| Formula | Symmetry | System | Theory | Remark | Result |
|---|---|---|---|---|---|
| AgZn₂GaS₄ | I4̄2m, #121 | - | a hybrid's calculation of manganese's light (HSE06 ΔSCF on r2SCAN+U's structure, scaled to measurement) | - | photon energy of Mn(II) emission 2.011 eV |
| HfNiGa | P6̄2m, #189 | (0001) surface | the study of adsorption in the RPA (on RPBE's orbitals and structures) | - | ΔE_RPA (top − best non-top site) for H adsorption 0.30 eV |
| ZnSO4 | I-4 | (100) surface | r²SCAN | - | VBM depth below vacuum 8.70 eV |
| Ti3Rh5 | Pbam | (201) surface | r²SCAN | on (201), O next to Ti, H to Rh and Ti | r2SCAN E_act for H₂O_ads dissociation 0.32 eV; H₂O dissociation TS energy (r2SCAN) -0.686 eV |